Simulation summary

1. InB3P4 [R3m], P = 3 GPa: MACE-MPA-0 (machine-learned potential) atomic volume 14 Å^3/atom
2. ordered Cd0.5Zn0.5F2 [Cmmm], P = 12 GPa: PBEsol atomic volume 12 Å^3/atom
3. HfZr2NbO8 [Pmm2]: PBE atomic volume 11 Å^3/atom
4. TiReS2Se2 [P-6m2]: LDA atomic volume 19 Å^3/atom
5. Co3RuSi8 [Cmmm], at 4 GPa: CHGNet 0.3.0 (machine-learned potential) atomic volume 13 Å^3/atom
6. β-NaFeO2-type magnesium silicon nitride, +3% equibiaxial strain in (010): LDA atomic volume 11 Å^3/atom
7. HfSi3O8 [P2/m]: PET-OMAD-S (machine-learned potential) atomic volume 9 Å^3/atom
8. KLaTi2O6 [Amm2], P = 4 GPa: PBEsol atomic volume 12 Å^3/atom
9. MgS [P63mc], at 3 GPa: PBE atomic volume 22 Å^3/atom; vs lab value: MgS (Fm-3m) at ambient pressure: volume = 17.61 Å³/atom (diffraction)
10. Al6N5As [R32]: r2SCAN+rVV10 atomic volume 14 Å^3/atom
11. ordered Hf0.5Zr0.5NiSi2 [Pm], +3% equibiaxial strain in (001): PET-OMat-S (machine-learned potential) atomic volume 15 Å^3/atom
12. MnZn3 [P4/mmm], +0.75% equibiaxial strain in (100): PET-OMat-S (machine-learned potential) atomic volume 13 Å^3/atom; vs lab value: unstrained MnZn3 (Pm-3m): volume = 14.38 Å³/atom (diffraction)
13. Na2MgSe2 [Ibam], uniaxially strained by -1.2% along [001]: LDA atomic volume 24 Å^3/atom
14. GaCrP [P-62m]: PET-OMat-S (machine-learned potential) atomic volume 13 Å^3/atom
15. CuPt-ordered GaAlAs2 [R3m], at 0.5 GPa: PBEsol atomic volume 23 Å^3/atom
16. WFe [Cmmm], uniaxially strained by +2% along [001]: EAM (force field) atomic volume 14 Å^3/atom
17. ordered Ga0.5Al0.5N [Cm]: LDA atomic volume 11 Å^3/atom
18. rutile germanium oxide, uniaxially strained by +0.75% along [110]: PET-OMat-S (machine-learned potential) atomic volume 10 Å^3/atom; vs lab value: unstrained GeO2 (P42/mnm): volume = 9.20 Å³/atom (diffraction)
19. Ni3Ag3GaBi [Pmm2]: PBE atomic volume 17 Å^3/atom
20. yttrium trifluoride [Fm-3m]: PBEsol atomic volume 10 Å^3/atom; vs lab value: YF3 (Pnma): volume = 11.96 Å³/atom (diffraction)
21. ordered In0.2Ga0.8Sb [R3m]: PBEsol atomic volume 30 Å^3/atom
22. ordered CuGa0.5In0.5O2 [P-3m1]: PBE atomic volume 13 Å^3/atom
23. PbSi3C2Ge2 [Amm2], at 10 GPa: PBEsol atomic volume 16 Å^3/atom
24. yttrium orthoaluminate [R32], P = 4 GPa: r²SCAN atomic volume 11 Å^3/atom; vs lab value: YAlO3 (P63/mmc) at ambient pressure: volume = 12.34 Å³/atom (diffraction)
25. La2PbZrO6 [R32]: PBEsol atomic volume 17 Å^3/atom
26. CaMg2Bi2 [P-3m1], uniaxially strained by -1.5% along [0001]: r2SCAN+D3(BJ) atomic volume 29 Å^3/atom; vs lab value: unstrained CaMg2Bi2 (P-3m1): volume = 29.57 Å³/atom (173 K, diffraction)
27. TaW2MoS8 [Pmm2], uniaxially strained by -2% along [100]: rev-vdW-DF2 atomic volume 18 Å^3/atom
28. Na5NiSO2 [P4/mmm], -1% biaxial strain in the (100) plane: PBEsol atomic volume 18 Å^3/atom; vs lab value: unstrained Na5NiSO2 (P4/mmm): volume = 18.99 Å³/atom (diffraction)
29. Ga3AsP2O12 [C2], -0.8% equibiaxial strain in (100): PBEsol atomic volume 13 Å^3/atom
30. HgGa [Aem2]: r²SCAN atomic volume 23 Å^3/atom
31. Sc2InN3 [P-3m1], uniaxially strained by +2% along [0001]: PBEsol atomic volume 12 Å^3/atom
32. PbBi5 [P-62m], P = 4.5 GPa: PBEsol atomic volume 28 Å^3/atom